Formula  Space group  System  Method  Result  lab value
In3GaSe4  P3m1, trigonal  (10-10) in-plane biaxial strain of -2%  HSE06@PBE  calculated smallest valence-to-conduction band gap at the same k-point 0.828 eV  -
HgCdSeTe  P3m1, trigonal  in the unit cell of HgZnSeTe  DFT-PBEsol  mean distance to the closest neighbouring atom 2.607 Å; mean bond length between the Cd site and its 4 nearest neighbours 2.613 Å  -
β-Co  -  -  DFT-r2SCAN  net magnetic moment μ 1.83 μB per atom  saturation moment per atom 1.7 μB (fcc, bulk phase value)
CSi7  P-4m2, tetragonal  -  GFN1-xTB (tight binding)  Θ_D (elastic) 606.6 K  -
NaLiTaNbO6  R3, rhombohedral  (11-20) in-plane biaxial strain of +1.5%  DFT-PBE  average volume per atom 12.0 Å3/atom  -
AlB5N6  Amm2, orthorhombic  at 4.5 GPa  LAK  m_e* 0.53 m0  -
TiNbCo4Al2  P4/mmm, tetragonal  -  DFT-PBE  density of states within about 0.2 eV of the Fermi energy 0.442 states/eV per atom; spin polarization near E_F 93.74 %; maximum local spin moment 0.830 Bohr magnetons  -
SnC  P63mc, hexagonal  initialized in form 1 of P63mc  DFT-PBE  relative energy vs. the R3m polymorph -1.30 meV per atom  -
CoCuAl  I4mm, tetragonal  -  DFT-PBEsol  average volume per atom 11.5 Å3/atom  -
ScGaO3  P63/mmc  -1.2% biaxial strain in the (11-20) plane  PET-OMat-S (machine-learned potential)  strain energy E_s 2.806 meV per atom; average in-plane stress (tensile positive) -3.257 GPa  -
zincblende GaN  -  (001) in-plane biaxial strain of +1.2%  GFN1-xTB (tight binding)  average volume per atom 13.1 Å3/atom  unstrained GaN (P63mc): volume 11.52 Å³/atom (diffraction)
rock-salt TiB  Fm-3m  -  PW91  density of states within about 0.2 eV of the Fermi energy 0.609 states/eV per atom; mean Fermi velocity ⟨v_F⟩ 5.727 10⁵ m/s  -